First-principles data

Formula & Symmetry & System & Functional & Remark & Result & expt. \\
\hline
wolframite-type NiMoO$_4$ & - & - & LDA & - & magnetic moment per atom 0.33 μB/atom & - \\
C$_7$H$_8$Se & P2$_1$ & - & rVV10 & - & average volume per atom 10.5 A^3/atom & - \\
In$_7$Te & Fm$\bar{3}$m & +1.6% uniaxial strain along [111], other dimensions held & PBEsol & - & energy relative to the unstrained structure 1.590 meV per atom; uniaxial stress (tension positive) 1.140 GPa & - \\
Nb$_3$Pd$_4$Si$_4$ & Immm & - & HSE06 & - & average volume per atom 15.1 A^3/atom & - \\
HfTa$_5$Si$_4$ & P4/m & - & HSE06 & - & density of electronic states g(E) within roughly 0.2 eV on either side of the Fermi level 0.370 states/eV per atom & - \\
IrPd3 & Pm-3m & - & r2SCAN & - & ΔH$_f$ 0.15 eV/atom & - \\
LiO$_2$I & C2/c & - & HSEsol & - & calculated direct gap E$_g$,dir 1.890 eV; median optical transition energy 4.886 eV & - \\
Po2As2Se & R-3m & - & PET-MAD-S 1.6+D3(BJ) (machine-learned potential) & without LO-TO splitting & ω$_{max}$(Γ) 181 cm^-1 & - \\
CdBr$_2$ & - & ultrathin sheet & HSE06 & - & calculated E$_{gap}$ 4.29 eV & - \\
ScHfCoZn & P4mm & no spin & PBEsol & - & cell length a 3.171 Å; c-axis length 6.494 Å; mass density 8.841 g/cm³; mean NN distance 2.717 Å & - \\
Mg4Hg4TeSSe6 & Cm & - & MACE-MPA-0 (machine-learned potential) & - & lowest ω$_{opt}$(Γ) (< 0 if imaginary) 16.29 cm^-1 & - \\
Pt$_3$AgIn$_2$ & P4/mmm & - & WC & - & density of electronic states g(E) within roughly 0.2 eV on either side of the Fermi level 0.395 states/eV per atom & - \\
C$_4$H$_{16}$Cl$_4$FeN$_2$ & P2$_1$/c & at 1 GPa & r2SCAN+D3(BJ) & - & largest single-site spin moment (m$_{max}$) 3.472 Bohr magnetons & - \\
TiRuFe$_2$ & P4/mmm & - & revTPSS & not the ground state & magnetic moment per atom 1.30 μB/atom & - \\
Ba$_3$Mg$_4$Zn$_2$Sb$_6$ & P31m & -2.4% uniaxial strain along [11-20] & M06-SX & - & calculated direct gap E$_g$,dir 1.276 eV & - \\
CrCo$_2$PdN & P4/mmm & - & PBEsol+DMFT & - & maximum long-time d-shell magnetic moment in the paramagnetic phase 3.053 Bohr magnetons; highest instantaneous on-site magnetic moment of the d electrons 3.413 Bohr magnetons & - \\
CrPt$_6$Tl & P4/mmm & - & PBEsol & doubtful & E$_{MAE}$ (easy axis > 0) -0.017 meV per atom; magneto-crystalline anisotropy energy (MAE) per volume (positive values favour an easy axis) -0.178 MJ/m³ & - \\
PdO2F & C2221 & - & PBEsol & - & average volume per atom 11.4 A^3/atom & - \\
Rh & Fm$\bar{3}$m & +2% biaxial strain in the (110) plane & AM05 & - & average volume per atom 13.8 A^3/atom & unstrained Rh (Fm-3m): volume 13.75 Å³/atom (diffraction) \\
YSc2SnC & P4/mmm & - & r2SCAN & - & B$_0$ 99 GPa & - \\
SrCu$_2$O$_2$ & I4$_1$/amd & +2.25% uniaxial strain along [110], other dimensions held & PBEsol & - & m$_h$* (harmonic average over directions) 0.732 m0; energy relative to the unstrained structure 1.811 meV per atom; uniaxial stress (tension positive) 2.054 GPa & - \\
Ta$_2$Ni$_3$ & P4/nmm & +1% biaxial strain in the (001) plane & r2SCAN & - & average volume per atom 13.6 A^3/atom & - \\
La$_3$Rh$_2$NiSn$_3$ & P$\bar{6}$2m & - & r2SCAN & - & average volume per atom 22.6 A^3/atom & - \\
Hf8CoPd3 & P4/mmm & - & PBEsol+DMFT & - & maximum long-time d-shell magnetic moment in the paramagnetic phase 0.500 Bohr magnetons; highest instantaneous on-site magnetic moment of the d electrons 1.490 Bohr magnetons; quasiparticle mass enhancement 1.217 & - \\